Calculated properties

With HSE06, we obtain for rhombohedral Zn2AuBa in R-3m, #166 an average volume per atom of 25.8 A^3/atom. Calculations on tetragonal CSi9 in I-4, #82 with GFN1-xTB (tight binding) yield an average volume per atom of 19.3 A^3/atom. With r²SCAN, we obtain for 2H-CuYO2 (-0.8% biaxial strain in the (10-10) plane) an average volume per atom of 15.2 A^3/atom. Calculations on SrMgGa4 in P6/mmm with PBEsol yield an average volume per atom of 20.8 A^3/atom. Calculations on orthorhombic CoSi (cobalt monosilicide) in Pnma, #62 (-1.2% biaxial strain in the (001) plane) with HSE06 yield an average volume per atom of 11.0 A^3/atom. Calculations on cubic CuAu3 in Pm-3m, #221 with rev-vdW-DF2 yield an average volume per atom of 16.2 A^3/atom. In the lab, it shows a volume of 15.58 Å³/atom (diffraction). Calculations on SbSO in I4/mmm (+2% uniaxial strain along [110]) with AM05 yield an average volume per atom of 17.7 A^3/atom. With PBEsol, we obtain for Fe5Ga in Cmmm (+1.6% biaxial strain in the (001) plane) an average volume per atom of 11.4 A^3/atom.